DFT results

WC run on BiPt4Mn4Sb3 [P-43m, #215] finished: magnetic moment per atom = 1.34 μB/atom
DFT (PBEsol) run on InGa2Al3P6 [Pmm2] finished: ΔH_f = -0.45 eV/atom
revPBE0 run on N [C2/c, #15], -2% axial strain in the [001] direction finished: theoretical E_gap = 10.40 eV [measured: N2 (Pa-3): optical gap = 8.5 eV (film, 6 K, VUV absorption)]
DFT (PBEsol) run on KNaCa2F2Br4 [Amm2] finished: G_H = 10.24 GPa, Young's modulus (Voigt–Reuss–Hill average) = 27.04 GPa, Poisson's ratio ν_H in the Hill approximation = 0.320, longitudinal sound velocity v_l (polycrystalline) = 3.530 km s⁻¹, polycrystalline transverse sound velocity = 1.816 km s⁻¹